Computed values

AlN (aluminum nitride) (space group #187); r2SCAN+rVV10 (remark: without LO-TO splitting); highest zone-center phonon 880 cm⁻¹; vs experiment: AlN (F-43m): highest zone-centre phonon = 646 cm⁻¹ (film, infrared spectroscopic ellipsometry)